ScInSb2Te6, neutral Te vacancy (site 6 of 6) in a sheet, 20-atom cell by PBEsol -> theoretical gap between the highest occupied and lowest unoccupied levels 0.000 eV
YSc4N5 (R-3m, no. 166), substitutional carbon impurity at the nitrogen site (C_N) (site 2 of 3), 1/15 substitution by HSE06 -> theoretical maximum bandgap in the neighbourhood of the Fermi energy 0.349 eV, theoretical gap between the highest occupied and lowest unoccupied levels 0.000 eV
gamma-TiCu by PBEsol -> volume 14 Å³ per atom; vs observed: volume = 14.22 Å³/atom (diffraction)
Hf2ZrC3 (P-3m1), (10-10) surface, 8.5 Å film by PBE -> work function φ 3.9 eV